[DFT (LDA)] NiHgAl4 in R-3m: N(E) within ~0.2 eV of E_F = 0.316 states/eV per atom
[DFT (LDA)] LiAu₂ in P-3m1, No. 164, +1.2% biaxial strain in the (0001) plane: N(E) within ~0.2 eV of E_F = 0.256 states/eV per atom, avg. Fermi velocity v_F = 11.78 10⁵ m/s
[DFT (LDA)] Se (elemental selenium) in C2/m, No. 12 (remark: doubtful): N(E) within ~0.2 eV of E_F = 0.210 states/eV per atom
[DFT-PBE] Cd₃Zn₂O₅ in R-3m, No. 166, -1% uniaxial strain along [0001] (remark: doubtful): N(E) within ~0.2 eV of E_F = 0.020 states/eV per atom
[AM05] K2Ba3Sr3 in R3m: N(E) within ~0.2 eV of E_F = 1.120 states/eV per atom
[DFT-PBEsol] CoNi₃ in Cmmm, No. 65: N(E) within ~0.2 eV of E_F = 1.344 states/eV per atom, avg. Fermi velocity v_F = 2.531 10⁵ m/s, spin polarization around the Fermi energy = -77.40 %, maximum spin magnetic moment on a single atom = 1.754 Bohr magnetons [observed: CoNi3 (alloy, Fm-3m): ordered moment 1.9 μB (for Co, neutron diffuse scattering)]
[optB88-vdW] BaCaSi4 in P2/m: N(E) within ~0.2 eV of E_F = 0.178 states/eV per atom
[DFT-PBE] HfV₂C₂Si in P3m1, No. 156, -1.2% biaxial strain in the (0001) plane: N(E) within ~0.2 eV of E_F = 0.674 states/eV per atom, E_strain = 3.738 meV per atom, mean in-plane stress (negative in compression) = -3.379 GPa